Sb3O2F5 (P2/c): theory against experiment

### Volume
| source | value | notes |
|---|---|---|
| measured | 16.76 Å³/atom | diffraction |
| r2SCAN+rVV10 | 16.33 Å³/atom | calculated |
| HSE06+D3 | 16.56 Å³/atom | calculated |